Computed values

O2Si (C222_1), (110) surface plane, 8.8 Å slab
functional: DFT-PBE
theoretical band gap E_g: 2.6 eV
experiment: bulk O2Si (quartz, P3121): band gap 9.0 eV (approximate)

rutile HfO2 (P4_2/mnm)
functional: DFT-PBE
theoretical band gap E_g: 3.9 eV
experiment: HfO2 (phase not stated): band gap 5.6 eV

Mg3P2 (P-3m1), (11-20) surface plane, 12.4 Å slab
functional: DFT-PBE
theoretical band gap E_g: 1.0 eV
experiment: bulk Mg3P2 (Ia-3): band gap 1.6 eV (approximate value)

Cs2SrPbF6 (Fm-3m)
functional: DFT-PBE
theoretical band gap E_g: 4.8 eV

BiSbSe3 (R3m)
functional: r2SCAN+D3(BJ)
remark: doubtful: the gap is so narrow that the bands may be crossed or inverted
theoretical band gap E_g: 0.1 eV

CuO, sheet
functional: PBE+D3(BJ)
theoretical band gap E_g: 0.0 eV

defect chalcopyrite CdIn2Se4 (I-4)
functional: DFT-r2SCAN
theoretical band gap E_g: 1.4 eV
experiment: band gap 1.3 eV (β, indirect, absorption edge)

MgO6Ta2 (P4_2/mnm)
functional: HSE06@PBE
theoretical band gap E_g: 4.8 eV
experiment: optical gap 4.28 eV (at an unstated temperature, from the absorption edge in transmission, on a single crystal)

ordered AlP0.25Sb0.75 (Pmm2)
functional: HSE06@PBE
theoretical band gap E_g: 1.2 eV

CdGeO6SiZn (R3)
functional: DFT-HSE06
theoretical band gap E_g: 3.9 eV

CN3Ti8 (Cmmm), (100) surface plane, 10.4 Å slab
functional: DFT (LDA)
theoretical band gap E_g: 0.0 eV

InGaTe2 (R-3m)
functional: RPBE
theoretical band gap E_g: 0.0 eV